First-principles data

MgBe2Cl6 (space group Fdd2)
functional: a hybrid's calculation of manganese's light (HSE06 ΔSCF on r²SCAN+U's structure, scaled to measurement)
Mn²⁺ emission energy: 1.96 eV

Ti₈Re₂Os₇Si₂ (space group I4/mmm)
functional: DFT (r2SCAN)
volume per atom: 14.4 Å^3/atom

YAlBr₆ (space group C2/c)
functional: an estimate of Ce³⁺'s light (r²SCAN+U ΔSCF and a learned potential's force constants)
predicted Stokes shift ΔS of the Ce³⁺ activator: 0.09 eV
est. emission FWHM per band (Ce³⁺ doublet, 300 K): 113 meV

chalcopyrite BeCN2 (space group I-42d)
functional: hybrid DFT (HSE06)
calculated band gap: 5.18 eV

beta-NaFeO2-type MgSiN₂
functional: DD-r²SCANH
difference between the lowest direct and fundamental band gaps (E_dir − Eg) in DD-r2SCANH: 0.45 eV

SrNb₂Se₄ (space group P2₁2₁2₁)
functional: r²SCAN+rVV10
magnetic moment per atom: 0.00 μB per atom

Dy₄O₅S (space group P3̄m1)
functional: DFT (r2SCAN)
electron Fröhlich coupling constant α: 2.06
large-polaron binding energy Ep (electrons): 127.2 meV
phonon-renormalised electron mass (Fröhlich polaron): 1.065 m0
Fröhlich hole–LO-phonon coupling constant α: 2.90
binding energy of the large hole polaron: 182.9 meV
effective mass of the large hole polaron: 3.713 m0

Mn₂Ga₅ (space group P4/mbm)
functional: DFT (r2SCAN)
volume per atom: 14.8 Å^3/atom
measured: volume 15.19 Å³/atom (293 K, diffraction)

CsSiAsTe (space group P1̄)
functional: hybrid DFT (HSE06)
calculated minimum direct band gap: 1.84 eV
calculated band-gap energy (incl. SOC): 1.47 eV

In₂Ta₄O₁₁ (space group R3̄c)
functional: hybrid DFT (HSE06)
volume per atom: 12.6 Å^3/atom

ordered Hf₀.₅Ti₀.₅O₂ (space group Pmma)
functional: r²SCAN+U
magnetic moment per atom: 0.00 μB per atom

Mg₂Cd₈Be₁₀Se₁₅S₅ (space group Pc)
functional: r²SCAN+rVV10
calculated band gap: 2.64 eV